Calculated properties

Compound & Symmetry & Case & Functional & Remark & Result & lab value \\
\hline
C1 Si3 Sn1 & R3m & point defect V$_{Si}$ (q = 0) (site 1 of 6), 40-atom supercell, referenced to the pure elements & vdW-DF2 & doubtful: it includes the strain energy of another functional's geometry & defect formation energy 1.17 eV & - \\
TiRuO3 & P21/m & (010) surface, 11.0 Å film & DFT-HSE06 & - & calculated smallest direct gap 1.899 eV & - \\
Pt1 Ru2 Ti3 & P4/mmm & - & DFT-PBEsol & - & energy of formation -0.75 eV/atom & - \\
(110) L21 TiNi$_2$Ga surface & - & 4.1 Å thick layer & DFT-PBEsol & - & surface energy 1.96 J/m2 & - \\
Au2 Co1 In2 & P3m1 & point defect Li$_{Au}$ (11-fold site), 1 of 12 replaced & DFT-PBEsol & - & density of states within about 0.4 eV of the Fermi level 0.764 states/eV per atom; largest spin moment on one atom 1.085 μB & - \\
RuNi4Al5 & P4/m & (110) surface, 13.6 Å film & DFT-r2SCAN & doubtful: it includes the strain energy of another functional's geometry & surface energy 2.24 J/m2 & - \\
Mg1 Pb1 Se3 Sn1 & P3m1 & point defect Pb$_{Se}$ (q = 0) (next to 3 Mg and 3 Sn), 54-site supercell & DFT-PBEsol & doubtful: the moment doesn't fit the electron count, so bands are partly filled on this k-mesh & calculated gap between filled and empty levels 0.000 eV & - \\
ceria (CeO$_2$) & - & (111) slab, 6.2 Å thick layer & r2SCAN+SOC & - & ionization energy 6.47 eV & CeO2 (Fm-3m): ionisation energy 7.7 eV (film, (111) face, photoelectron spectroscopy) \\
La2 Mo2 O7 & I4$_1$/amd & - & DFT-r2SCAN & - & density of states within about 0.4 eV of the Fermi level 0.230 states/eV per atom; spin polarisation near the Fermi level 99.98 %; largest spin moment on one atom 1.353 μB & - \\
Ni2AuGa & Pmma & - & DFT-HSE06 & doubtful: it includes the strain energy of another functional's geometry & energy of formation -0.21 eV/atom & - \\
Al4 As5 In4 P3 & Cm & point defect As$_{P}$ (q = 0) (next to 3 Al and 1 In), 32-site supercell & r2SCAN0 & - & calculated widest gap near the Fermi level 2.611 eV; calculated gap between filled and empty levels 2.611 eV & - \\
Ag1 Al4 Ti3 & P2/m & point defect V$_{Ti}$ (q = 0) (next to 8 Al and 4 Ti), 32-site supercell & DFT-r2SCAN & - & density of states within about 0.4 eV of the Fermi level 0.669 states/eV per atom & - \\